| compound | symmetry | system | expt. | method | result |
|---|---|---|---|---|---|
| FeSi (iron monosilicide) | P6/mmm, #191 | - | FeSi (P213): formation enthalpy = -75 kJ/mol | DFT-r2SCAN | heat of formation -0.15 eV per atom |
| Fe₇As | Im3̄m, #229 | - | - | DFT-r2SCAN | largest atom-resolved magnetic moment 2.86 Bohr magnetons; net magnetization 2.25 T; absolute value of the spin polarization at E_F 22 %; min(E_non-FM) − E_FM 234.1 meV per magnetic atom |
| SiNH | P2₁3, #198 | - | - | DFT-r2SCAN | net magnetization 0.00 μB/atom |
| Pt₅YbRb | P4/mmm, #123 | - | - | DFT-r2SCAN | largest atom-resolved magnetic moment 0.68 Bohr magnetons; net magnetization 0.06 T; absolute value of the spin polarization at E_F 42 %; min(E_non-FM) − E_FM 3 meV per magnetic atom |
| Fe₄Sr₄O₁₁ | P4/mmm, #123 | species: O2, start: crystal | - | r2SCAN+U | gravimetric O₂ uptake in the first step 2.1 % |
| CuLuSi | P6₃/mmc, #194 | - | - | DFT-r2SCAN | G 60 GPa; tensile modulus 150 GPa |
| InTl₃RbF₇ | P1, #1 | - | - | an optimally tuned hybrid (PBE-based) | tuned short-range Fock exchange fraction α 59.6 %; second central moment of the Wannier function used in the tuning procedure 2.56 Å² |
| Fe₂BaOSe₂ | Pmmn, #59 | transition: Néel | - | r2SCAN linear response, mean field | molecular-field Néel point from a linear-response calculation 746 K |
| Sc2ZrS5 | C2/m | - | - | r2SCAN+D3 | calculated density 3.22 g/cm^3; energy relative to the most stable decomposition products 24 meV per atom |
| K₂RbAs | Fm3̄m, #225 | - | - | DFT-HSE06 | computed smallest valence-to-conduction band separation at the same k-point 1.33 eV |
| MnLaPO | P4/nmm, #129 | - | ordered moment = 3.28 μB (ZrCuSiAs type tetragonal, powder, for Mn, neutron diffraction) | DFT-r2SCAN | largest atom-resolved magnetic moment 3.72 Bohr magnetons; net magnetization 0.00 T; min(E_non-FM) − E_FM -534.2 meV per magnetic atom |
| Al₂Os₂SrB | P4/mmm, #123 | - | - | DFT-r2SCAN | calculated density 8.63 g/cm^3; energy relative to the most stable decomposition products 28 meV per atom; cohesive energy per atom 5.65 eV per atom; DOS(E_F) 0.41 per eV per atom |
| BeB7 | Ima2 | - | - | DFT-r2SCAN | heat of formation -0.07 eV per atom |
| KNaMg2F6 | Fm-3m | - | - | DFT-HSE06 | computed bandgap 8.79 eV |
| MnBrF | Pmn2₁, #31 | - | - | r2SCAN+U+rVV10 | heat of formation -2.01 eV per atom |
| WBaK₂O₅ | Imm2, #44 | - | - | DFT-r2SCAN | calculated density 5.35 g/cm^3; energy relative to the most stable decomposition products 10 meV per atom; cohesive energy per atom 5.36 eV per atom |